DFT results

When stannic oxide (SnO2) [No. 12] is calculated with DFT-r2SCAN, the formation energy is -1.8 eV per atom. As measured, SnO2 (tetragonal, P42/mnm) has a formation enthalpy of -580.7 kJ/mol (298 K). When BaAu2SnS4 [No. 23] is calculated with AMSET without the carriers' screening of phonons (r2SCAN's bands fitted to HSE06's, with spin-orbit coupling), the mobility of holes at 600 K by AMSET is 9 cm²/(V s), the peak power factor with holes at 600 K by AMSET is 2.9 μW/(cm K²), the Seebeck coefficient with 10¹⁹ holes per cm³ at 600 K by AMSET is 327 μV/K, the peak figure of merit with holes at 600 K for an assumed lattice is 0.15, the mobility of holes at 600 K by AMSET along the second-best axis is 9 cm²/(V s) and the rate at which polar phonons scatter holes in the pure crystal at 600 K is 299.2 per ps. When TiTe5 [No. 63] is calculated with r2SCAN+D4, the formation energy is -0.4 eV per atom. When a (0 0 1) slab of RbSnF3 [No. 62] is calculated with DFT-r2SCAN, the ionization potential is 6.0 eV. When ScTi4N5 [No. 139] (spin-orbit: if heavy) is calculated with linear response in r2SCAN, the electron-phonon coupling λ is 0.77. We ran DFT-PBEsol on BaScGe2 [No. 63] and found that its formation energy is -0.6 eV per atom. When Cd2Ga4SiP4S4 [P-4] is calculated with DFT-r2SCAN, the formation energy is -0.6 eV per atom. When Ru2HfSi [No. 225] (temperature: 300) is calculated with DFT-r2SCAN, the lattice thermal conductivity in its best direction at 300 K by the Boltzmann equation in r2SCAN is 16.04 W/(m K), the mean lattice thermal conductivity with one isotope of each element at 300 K by the Boltzmann equation in r2SCAN is 17.93 W/(m K), the share of the heat-carrying phonons' scattering that is by four-phonon collisions at 300 K by the Boltzmann equation in r2SCAN is 4.4 %, the free path beyond which half of the heat is carried at 300 K by the Boltzmann equation in r2SCAN is 28.1 nm, the lattice thermal conductivity along a at 300 K by the Boltzmann equation in r2SCAN is 16.04 W/(m K) and the lattice thermal conductivity along b at 300 K by the Boltzmann equation in r2SCAN is 16.04 W/(m K). When SnV2O7 [No. 205] is calculated with DFT-r2SCAN, the calculated band gap is 3.2 eV. When nitrogen(III) fluoride (NF3) [No. 217] is calculated with DFT-HSE06, the calculated least direct gap is 8.65 eV. We ran strained cells' stresses (r2SCAN) on SrGa2P2 [P2/m] (temperature: 900, bands: hse06, carriers: holes, doping: 19) and found that its longitudinal modulus, as AMSET was given it is 128 GPa. When Ag3Ge5As2P4 [No. 121] is calculated with DFT-r2SCAN, the density is 5.54 g/cm³, the energy above competing phases is 10 meV/atom and the cohesive energy is 3.42 eV/atom. When Be2GaC [No. 164] is calculated with DFT-r2SCAN, the density is 4.23 g/cm³, the cohesive energy is 4.67 eV/atom and the states at Fermi level is 0.098 per eV per atom. We ran r2SCAN+rVV10 on KTb2AgSe4 [No. 63] and found that its bulk modulus is 48 GPa. We ran DFT-r2SCAN on GaP [P42/mnm] and found that its volume is 21 Å³ per atom. Experiment gives GaP (F-43m) a volume of 20.24 Å³/atom (diffraction). When CdSn3GeTe2Se3 [No. 156] is calculated with r2SCANh, the net magnetic moment is 0.0 μB per atom. We ran a fit to the RPA's screening (on r2SCAN's bands) on InAlSb2 [No. 122] and found that its inverse range of the screening is 1.12 Å⁻¹. We ran DFT-r2SCAN on Al2Ti3Si2O13 [No. 149] (remark: without LO-TO splitting) and found that its highest zone-center phonon frequency is 1223 cm⁻¹. When SrLaCeN3 [P3m1] is calculated with DFT-r2SCAN, the density is 6.39 g/cm³, the energy above competing phases is 13 meV/atom and the cohesive energy is 5.44 eV/atom. When Sc2TaN3 [No. 12] is calculated with DFT-r2SCAN, the density is 7.92 g/cm³, the energy above competing phases is 71 meV/atom, the cohesive energy is 6.97 eV/atom and the states at Fermi level is 0.27 per eV per atom. When lithium vanadium disulfide (LiVS2) [No. 12] is calculated with r2SCAN+rVV10, the calculated Kane energy of the transition across the least direct gap is 0.21 eV. When rock salt germanium(II) sulfide [No. 225] is calculated with r2SCANh, the net magnetic moment is 0.0 μB per atom. We ran DFT-r2SCAN on Y8Pt8O27 [No. 115] and found that its net magnetic moment is 0.0 μB per atom. When Sc3Ru4Sn [No. 229] is calculated with SCAN, the volume is 16 Å³ per atom. When a (0001) slab of SnBiAsS [No. 160] is calculated with r2SCAN+rVV10, the surface energy is 0.5 J/m². When HgZnSn2P4 [No. 121] (temperature: 600, bands: hse06, carriers: holes, doping: 19) is calculated with perturbation theory (r2SCAN), the electronic permittivity, as AMSET was given it is 12.6. When Lu2HfN3 [P-3m1] (spin-orbit: if heavy) is calculated with the Boltzmann equation for a metal (on r2SCAN's electron-phonon coupling, with PBEsol's spin-orbit correction), the phonon-limited resistivity at 300 K in r2SCAN, with any correction for spin-orbit coupling is 16.26 μΩ cm, the phonon-limited resistivity at 300 K along the best direction is 14.30 μΩ cm, the ratio of the highest to the lowest resistivity by direction is 1.56, the mean free path of electrons at 300 K in r2SCAN, with any correction for spin-orbit coupling is 10.5 nm, the Drude lifetime of the electrons at 300 K in r2SCAN, with any correction for spin-orbit coupling is 11.1 fs and the resistivity at 300 K of a square wire 8 nm wide in r2SCAN, with any correction for spin-orbit coupling is 31.8 μΩ cm. When a (1 0 0) slab of NaCu3Hf2O6 [No. 12] is calculated with DFT-r2SCAN, the ionization potential is 4.9 eV. We ran anisotropic Eliashberg theory in r2SCAN on ScAl2C2 [P-3m1] (spin-orbit: if heavy) and found that its superconducting temperature by anisotropic Eliashberg theory in r2SCAN, with any correction for spin-orbit coupling is 0.3 K. We ran DFT-r2SCAN on SrPbTiSnS6 [No. 11] and found that its volume is 22 Å³ per atom. We ran HSE06, of the electrons alone, at long wavelengths on Zr7TiNb8O24N8 [P1] and found that its birefringence is 0.226 and its refractive index is 2.524. When NaCaI3 [R-3] is calculated with G0W0 with spin-orbit coupling, the calculated band gap is 5.9 eV.